r²SCAN+rVV10 run on rhombohedral ThSc3Zr6Pt7Au3Pb7Sn3 (#160) finished: computed smallest direct band-gap energy Eg,dir = 0.89 eV
DFT-HSE06 run on hexagonal La3ZnGaSeS6 (#173) finished: computed smallest direct band-gap energy Eg,dir = 3.24 eV, computed band gap with SOC = 2.92 eV
DFT-HSE06 run on RbReO3S (P21/c) finished: computed smallest direct band-gap energy Eg,dir = 3.87 eV, computed band gap with SOC = 3.84 eV
DFT-HSE06 run on monoclinic Ga14Se19 (#5) finished: computed smallest direct band-gap energy Eg,dir = 1.93 eV, computed band gap with SOC = 1.71 eV
DFT-HSE06 run on orthorhombic Bi2Mg4O9 (#60) finished: computed smallest direct band-gap energy Eg,dir = 2.71 eV
DFT-HSE06 run on orthorhombic LiSiB6 (#64) finished: computed smallest direct band-gap energy Eg,dir = 2.90 eV
DFT-HSE06 run on tetragonal SrLaPrCo2ThO8 (#99) (remark: 4f levels left out) finished: computed smallest direct band-gap energy Eg,dir = 3.18 eV
DFT-HSE06 run on monoclinic RbNaLiTlF6 (#14) finished: computed smallest direct band-gap energy Eg,dir = 5.36 eV, computed band gap with SOC = 5.34 eV
r²SCAN+U run on orthorhombic Ce7Cu2O16 (#70) finished: computed smallest direct band-gap energy Eg,dir = 1.46 eV
DFT-HSE06 run on trigonal La2O2Te (#164) finished: computed smallest direct band-gap energy Eg,dir = 2.14 eV, computed band gap with SOC = 1.73 eV, ρ_calc = 6.48 g cm⁻³, energy relative to competing phases = 108 meV atom⁻¹
DFT-HSE06 run on cubic K2LiGdH6 (#225) finished: computed smallest direct band-gap energy Eg,dir = 3.75 eV, computed band gap with SOC = 3.08 eV
HSEsol run on rhombohedral TlLa3O6 (#148) finished: computed smallest direct band-gap energy Eg,dir = 3.80 eV, computed band gap with SOC = 3.77 eV, ρ_calc = 7.04 g cm⁻³, energy relative to competing phases = 36 meV atom⁻¹
DFT-HSE06 run on tetragonal NbO(AsO4) (#85) finished: computed smallest direct band-gap energy Eg,dir = 4.96 eV
DFT-HSE06 run on orthorhombic MgGeP2 (#33) finished: computed smallest direct band-gap energy Eg,dir = 2.38 eV [expt.: MgGeP2 (sphalerite, F-43m): band gap 2.0 eV]
DFT-HSE06 run on monoclinic Be10AlCl3F20 (#5) finished: computed smallest direct band-gap energy Eg,dir = 6.99 eV
HSE06+D3 run on orthorhombic CuI (#62) finished: computed smallest direct band-gap energy Eg,dir = 2.66 eV, computed band gap with SOC = 2.45 eV, ρ_calc = 6.10 g cm⁻³, energy relative to competing phases = 21 meV atom⁻¹ [expt.: CuI (F-43m): band gap 2.95 eV (298 K); CuI (cubic, F-43m): density 5.62 g/cm³; CuI (γ, F-43m): band gap 3.1 eV (direct)]
DFT-HSE06 run on Y2(CN2)3 (C2/m) finished: computed smallest direct band-gap energy Eg,dir = 3.77 eV
DFT-HSE06 run on 6H-perovskite Ba3CdRu2O9 finished: computed smallest direct band-gap energy Eg,dir = 2.80 eV
HSE06+D3 run on orthorhombic CaCd3(OH)S3Cl (#26) finished: computed smallest direct band-gap energy Eg,dir = 2.38 eV, computed band gap with SOC = 2.37 eV, ρ_calc = 4.13 g cm⁻³, energy relative to competing phases = 59 meV atom⁻¹
DFT-HSE06 run on rhombohedral MnHfO3 (#148) finished: computed smallest direct band-gap energy Eg,dir = 4.96 eV
DFT-HSE06 run on tetragonal LiBa2AgSe2F2 (#115) finished: computed smallest direct band-gap energy Eg,dir = 3.00 eV, computed band gap with SOC = 2.89 eV, ρ_calc = 5.47 g cm⁻³, energy relative to competing phases = 19 meV atom⁻¹
DFT-HSE06 run on triclinic Bi3AsO6 (#2) finished: computed smallest direct band-gap energy Eg,dir = 3.85 eV
DFT-HSE06 run on rhombohedral TlRhS2 (#166) finished: computed smallest direct band-gap energy Eg,dir = 1.07 eV, computed band gap with SOC = 0.00 eV
DFT-HSE06 run on orthorhombic BN (#42) finished: computed smallest direct band-gap energy Eg,dir = 5.92 eV [expt.: BN (hexagonal layered, P63/mmc): smallest direct gap 6.36 eV (film, 300 K, photocurrent excitation spectroscopy)]